Calculated properties

## PbAl$_2$O$_4$ (lead aluminate) in #40
r2SCAN results
E$_{form}$: -2.7 eV/atom

## Ca$_2$YAcNi$_8$ in #160
r2SCAN results
density ρ: 7.67 g/cm³
atomisation energy per atom: 4.27 eV/atom
density of states at the Fermi energy: 0.913 per eV per atom

## Cl–Si(O)–Si–NH2 dimers at +0.72% strain
PBE results
E$_{strain}$ + E$_{steric}$: 0.90 eV per dimer
ionization energy: 4.87 eV

## As-doped (10^17.4 cm⁻³) CdTe alloyed with 25% ZnTe and grown at 420 °C with an anion share of 0.2
r2SCAN results
remark: in holes, at the solubility limit
log₁₀(doping limit/cm⁻³): 19.02

## YSn$_2$ in #63
PBE results
net spin moment: 0.0 μB/atom

## BaPtGe in #198
r2SCAN results
net spin moment: 0.0 μB/atom

## CaPt in #221, (110) face
PBE results
specific surface energy: 0.8 J/m²

## Rb$_2$ZnHfO$_4$ in #82
r2SCAN results
electronic dielectric permittivity ε$_{el}$ (r2SCAN meta-GGA): 3.02

## Pt$_2$B in #58
r2SCAN results
mean atomic volume: 13 Å³/atom

## RhSbO$_4$ in #109
r2SCAN+rVV10 results
net spin moment: 0.0 μB/atom

## LaCuO$_3$ in #167
r2SCAN results
mean atomic volume: 11 Å³/atom
experiment: volume = 11.54 Å³/atom (diffraction)

## Cu$_2$ZnSiS$_4$ (copper zinc silicon sulfide) in #62, P$_{S}$
the study of a defect (r2SCAN+rVV10, against HSE06's band edges) results
E$_f$(defect) at E$_F$ = (E$_V$ + E$_C$)/2 for the most favorable chemical potentials: 0.44 eV
E$_{peak}$ of the acceptor emission: 2.31 eV
classical barrier for nonradiative carrier capture: 15.96 eV